Calculated properties

At the LDA level, HfSSe (P3m1, #156) shows a c33 of 45.50 GPa and a c44 of 13.11 GPa.
At the GGA-PBE level, MgZnO2 (P3m1) shows a c33 of 171.2 GPa and a c44 of 43.91 GPa.
At the r²SCAN level, GaAlO3 (R32) shows a c33 of 433.6 GPa, a c44 of 113.0 GPa, a Voigt-Reuss-Hill Poisson ratio ν_VRH of 0.277, a longitudinal sound speed in the polycrystalline material of 8.886 km/s, a polycrystalline shear wave velocity of 4.938 km/s and a Debye temperature (elastic) of 785.1 K.
According to GGA-PBEsol, Mg6SSe5 (P3m1, #156) has a c33 of 69.37 GPa, a c44 of 14.08 GPa, a Voigt-Reuss-Hill Poisson ratio ν_VRH of 0.361, a longitudinal sound speed in the polycrystalline material of 4.705 km/s, a polycrystalline shear wave velocity of 2.191 km/s and a Debye temperature (elastic) of 249.5 K.
According to GGA-PBEsol, Zn3Se2Te (P-3m1, #164) has a c33 of 125.7 GPa and a c44 of 37.82 GPa.
According to LDA, cadmium(II) chloride (R-3m, #166) has a c33 of 35.22 GPa, a c44 of 9.64 GPa and a Voigt-Reuss-Hill Poisson ratio ν_VRH of 0.315.
At the GGA-PBEsol level, ordered Hg0.5Mg0.5Se (P3m1, #156) shows a c33 of 73.75 GPa, a c44 of 11.42 GPa, a Voigt-Reuss-Hill Poisson ratio ν_VRH of 0.373, a longitudinal sound speed in the polycrystalline material of 3.406 km/s, a polycrystalline shear wave velocity of 1.533 km/s and a Debye temperature (elastic) of 170.5 K.
At the rev-vdW-DF2 level, WTiS2Se2 (P3m1, #156) shows a c33 of 50.09 GPa, a c44 of 10.76 GPa and a Voigt-Reuss-Hill Poisson ratio ν_VRH of 0.259.
According to rev-vdW-DF2, 2H-WS2 (P63/mmc) has a c33 of 52.42 GPa, a c44 of 17.51 GPa and a Voigt-Reuss-Hill Poisson ratio ν_VRH of 0.206.
At the PBEsol+U level, Ba2HfZrO6 (P4/mmm, #123) shows a c33 of 333.1 GPa, a c44 of 88.80 GPa, a Voigt-Reuss-Hill Poisson ratio ν_VRH of 0.245, a longitudinal sound speed in the polycrystalline material of 6.418 km/s, a polycrystalline shear wave velocity of 3.728 km/s and a Debye temperature (elastic) of 505.1 K.
At the rev-vdW-DF2 level, ordered PbSi1.5Ge2.5 (I-4m2, #119) shows a c33 of 81.68 GPa, a c44 of 36.53 GPa, a Voigt-Reuss-Hill Poisson ratio ν_VRH of 0.251, a longitudinal sound speed in the polycrystalline material of 4.128 km/s, a polycrystalline shear wave velocity of 2.379 km/s and a Debye temperature (elastic) of 264.8 K.
At the WC level, chalcopyrite copper gallium selenide (I-42d, #122) shows a c33 of 88.28 GPa, a c44 of 34.50 GPa, a Voigt-Reuss-Hill Poisson ratio ν_VRH of 0.331, a longitudinal sound speed in the polycrystalline material of 4.277 km/s, a polycrystalline shear wave velocity of 2.150 km/s and a Debye temperature (elastic) of 255.5 K. In experiments on it, the Debye temperature is 280 K (chalcopyrite).
According to r²SCAN, Mg4SiGe (P4/mmm) has a c33 of 126.8 GPa, a c44 of 49.44 GPa, a Voigt-Reuss-Hill Poisson ratio ν_VRH of 0.162, a longitudinal sound speed in the polycrystalline material of 6.974 km/s, a polycrystalline shear wave velocity of 4.431 km/s and a Debye temperature (elastic) of 523.4 K.
According to GGA-PBEsol, In2GaAlO6 (P-6m2, #187) has a c33 of 298.2 GPa, a c44 of 101.9 GPa, a Voigt-Reuss-Hill Poisson ratio ν_VRH of 0.311, a longitudinal sound speed in the polycrystalline material of 6.960 km/s, a polycrystalline shear wave velocity of 3.645 km/s and a Debye temperature (elastic) of 541.6 K.
At the LDA level, MgZnTe2 (R3m) shows a c33 of 81.31 GPa, a c44 of 13.67 GPa, a Voigt-Reuss-Hill Poisson ratio ν_VRH of 0.334, a longitudinal sound speed in the polycrystalline material of 3.769 km/s, a polycrystalline shear wave velocity of 1.883 km/s and a Debye temperature (elastic) of 203.1 K.
According to GGA-PBEsol, BaPbZr2O6 (P4/mmm, #123) has a c33 of 326.8 GPa, a c44 of 70.08 GPa, a Voigt-Reuss-Hill Poisson ratio ν_VRH of 0.277, a longitudinal sound speed in the polycrystalline material of 6.284 km/s, a polycrystalline shear wave velocity of 3.492 km/s and a Debye temperature (elastic) of 475.6 K.
At the GGA-PBEsol level, Sc3C2Br (P-3m1) shows a c33 of 182.1 GPa, a c44 of 53.62 GPa, a Voigt-Reuss-Hill Poisson ratio ν_VRH of 0.227, a longitudinal sound speed in the polycrystalline material of 6.851 km/s, a polycrystalline shear wave velocity of 4.073 km/s and a Debye temperature (elastic) of 540.2 K.
At the PBE+D3(BJ) level, ReSSe (P-3m1) shows a c33 of 69.40 GPa, a c44 of 16.74 GPa and a Voigt-Reuss-Hill Poisson ratio ν_VRH of 0.264.
At the GGA-PBEsol level, SiGe (P63/mmc) (on the lattice of SiSn) shows a c33 of 48.14 GPa, a c44 of 15.08 GPa, a Voigt-Reuss-Hill Poisson ratio ν_VRH of 0.240, a longitudinal sound speed in the polycrystalline material of 3.454 km/s, a polycrystalline shear wave velocity of 2.020 km/s and a Debye temperature (elastic) of 238.2 K.
According to r²SCAN, Rh3Ge2Se2 (R-3m, #166) has a c33 of 220.1 GPa, a c44 of 54.12 GPa, a Voigt-Reuss-Hill Poisson ratio ν_VRH of 0.291, a longitudinal sound speed in the polycrystalline material of 4.804 km/s, a polycrystalline shear wave velocity of 2.608 km/s and a Debye temperature (elastic) of 336.6 K.
At the GGA-PBEsol level, BST50 (P4/mmm, #123) shows a c33 of 332.4 GPa, a c44 of 118.1 GPa, a Voigt-Reuss-Hill Poisson ratio ν_VRH of 0.239, a longitudinal sound speed in the polycrystalline material of 7.689 km/s, a polycrystalline shear wave velocity of 4.504 km/s and a Debye temperature (elastic) of 646.1 K.
At the PBE+D3(BJ) level, antimony(III) sulfide (R-3m, #166) shows a c33 of 41.43 GPa, a c44 of 24.22 GPa and a Voigt-Reuss-Hill Poisson ratio ν_VRH of 0.229.
According to GGA-PBEsol, gallia (R-3, #148) (on the lattice of Al2O3) has a c33 of 375.3 GPa, a c44 of 93.26 GPa, a Voigt-Reuss-Hill Poisson ratio ν_VRH of 0.329, a longitudinal sound speed in the polycrystalline material of 8.105 km/s, a polycrystalline shear wave velocity of 4.088 km/s and a Debye temperature (elastic) of 656.1 K. In the lab, unstrained Ga2O3 (C2/m) shows a Poisson's ratio of 0.31 (single crystal, resonant ultrasound spectroscopy) and a Debye temperature of 738 K.
At the GGA-PBEsol level, magnesium germanium nitride (R3m, #160) shows a c33 of 304.7 GPa, a c44 of 52.25 GPa, a Voigt-Reuss-Hill Poisson ratio ν_VRH of 0.285, a longitudinal sound speed in the polycrystalline material of 7.330 km/s, a polycrystalline shear wave velocity of 4.021 km/s and a Debye temperature (elastic) of 583.5 K.